First-principles data

| crystal | space group | system | theory | remark | result | experiment |
|---|---|---|---|---|---|---|
| CsCaIrH6 | F-43m | - | PBEsol | - | volume 14 Å³/atom | - |
| HfW2C2 | R-3m | - | PET-MAD-S 1.6 (machine-learned potential) | - | volume 12 Å³/atom | - |
| HfZrGe2 | R-3m | - | PET-MAD-S 1.6 (machine-learned potential) | - | volume 20 Å³/atom | - |
| CsRbMg2As2 | P4mm | - | r²SCAN | - | volume 30 Å³/atom | - |
| TiSi3C4 | P3m1 | [0001] axis strained uniaxially by +0.8% | DD-RSH-CAM | - | calculated band gap 1.6 eV | - |
| rock-salt tin selenide | - | [111] axis strained uniaxially by -3% | optPBE-vdW | - | volume 28 Å³/atom | unstrained SnSe (Fm-3m): volume = 27.27 Å³/atom (diffraction) |
| InGaBAlSb4 | Pm | - | PET-OMAD-S (machine-learned potential) | without LO-TO splitting | highest zone-center phonon 484 cm-1 | - |
| TiReSSe3 | P3m1 | - | SCAN | doubtful: it includes the strain energy of another functional's geometry | formation energy -0.7 eV/atom | - |
| Au2SnSb | R-3m | - | optB88-vdW | - | volume 25 Å³/atom | - |
| Cd5ZnSeS3Te2 | Cm | -2% biaxial strain in the (010) plane | HSE06 | - | lowest optical phonon at the zone centre (negative if imaginary) 34.44 cm⁻¹ | - |
| CuAl | Pmmn | - | PBEsol | - | density of states within about 0.4 eV of the Fermi level 0.264 states/eV per atom; shear modulus (Hill average) 50.47 GPa; Young's modulus (Hill average) 133.0 GPa; highest zone-centre vibration of the computed cell 342.9 cm⁻¹; Poisson's ratio (Hill average) 0.317; longitudinal speed of sound in a polycrystal 5.759 km/s | CuAl (C2/m): Young's modulus = 155 GPa |
| hexagonal Sb2Te | P-3m1 | ε_biax = +1% in the (0001) plane | BEEF-vdW | without LO-TO splitting | highest zone-center phonon 165 cm-1 | Sb2Te (P-3m1): highest zone-centre phonon = 162 cm⁻¹ (film, Raman at room temperature) |
| Ag4Cd2Si2SeS7 | Pm | - | HSE06 | - | formation energy -0.6 eV/atom | - |
| Nb3RuMo4 | P4/mmm | - | MACE-MPA-0 (machine-learned potential) | - | lowest optical phonon at the zone centre (negative if imaginary) 57.76 cm⁻¹ | - |
| Sc2ZrIn | P4/mmm | - | PET-OMAD-S (machine-learned potential) | doubtful: it relaxed to a cell whose proportions differ from the given one's by over 8% | lowest optical phonon at the zone centre (negative if imaginary) 93.50 cm⁻¹ | - |
| LaScMo10 | I4/mmm | - | HSE06 | - | calculated band gap 0.0 eV | - |